compound, space group, case, theory, remark, CBM effective mass [m_e], experiment
ScBiAl2O6, P-3m1, -, DFT (PBE), -, 0.44, -
h-boron nitride, -, uniaxial [11-20] strain of +1.6%, GFN1-xTB (tight binding), -, 0.72, -
trilithium bismuthide, P6_3/mmc, uniaxial [0001] strain of -2.4%, GLLB-SC, -, 0.29, -
zinc-blende cadmium(II) sulfide, F-43m, at 4 gigapascals, DFT (r2SCAN), -, 0.15, CdS (P63mc) at ambient pressure: electron mass 0.2 m_e (0 K)
Bi2Te2S, -, sheet, DFT (PBEsol), -, 0.10, -
CaGaScN2, R3m, -, DFT (PBE), doubtful, 0.91, -
sodium magnesium trifluoride, Pnma, "[100] axis strained by +4.5%, remaining dimensions unchanged", PBE+D3, -, 0.53, -
SiGe3O8, C2, "+3% uniaxial strain along [100], other dimensions held", DFT (r2SCAN), -, 0.50, -
ordered Cd0.2Zn0.8S, R3m, "[0001] axis strained by +2.25%, remaining dimensions unchanged", DFT (PBEsol), -, 0.15, -
dihydrogen monoxide, P4_2nm, uniaxial [001] strain of +3.6%, rev-vdW-DF2, -, 0.45, -
Al3PAs2, P3m1, -, DFT (PBE), -, 0.34, -
Ga8SnGeO16, P-1, -, PBEsol+D3, -, 0.25, -
hexagonal germanium oxide, -, uniaxial [1-100] strain of +1.5%, DFT (PBE), -, 0.43, -
LaBiAl2O6, P4/mmm, -, DFT (LDA), -, 0.42, -
B2Al2N3P, Pm, -, DFT (PBEsol), -, 0.45, -
zinc(II) sulfide, P6_3mc, -, DFT (PBEsol), -, 0.17, ZnS (F-43m): electron mass 0.2 m_e (infrared cyclotron resonance in pulsed fields)
Ba2ZrTiO6, P4/mmm, +2.25% shear strain between [001] and [100], DFT (PBEsol), -, 0.59, -
ordered Mg0.5Zn0.5O, Pmn2_1, uniaxial [010] strain of +2%, mBJ, -, 0.42, -
SbAlSe2Te, R3m, -, LDA (VWN), doubtful: the gap is so narrow that the bands may be inverted, 0.22, -
SnPtS2Se2, -, nanosheet, rev-vdW-DF2, -, 0.51, -
Na2PtH4, I4/mmm, -, DFT (PBEsol), -, 0.52, -
YAl3O6, R3, uniaxial [0001] strain of +0.8%, DFT (r2SCAN), -, 0.47, -
ScCu2GaO4, P-3m1, -, DFT (r2SCAN), -, 0.50, -
Ba3Sc2O5F2, I4/mmm, -, DFT (LDA), -, 0.63, -
CsGe3P3, Pmc21, -, DFT (PBEsol), -, 0.45, -
ordered Sc0.5In0.5N, C2/m, uniaxial [001] strain of +1.6%, DFT (LDA), -, 0.15, -
MoSe2, -, "sheet, +1.2% uniaxial strain in its plane, at right angles to a shortest lattice vector", GFN1-xTB (tight binding), -, 0.59, -
In4AlP4As, Imm2, -, SCAN, -, 0.09, -
ScZnAlO4, R3m, -3% biaxial strain in the (0001) plane, vdW-DF-cx, -, 0.43, -
ordered Sn1.5Ge1.5N4, P-6, (0001) in-plane biaxial strain of +2%, DFT (PBE), doubtful: the gap is so narrow that the bands may be inverted, 0.12, -
HgZnS2, P3m1, -, DFT (PBEsol), -, 0.06, -
SrBiCuSe3, Cmcm, in the SrBiCuS3 lattice, PBE+D3(BJ), doubtful, 0.28, -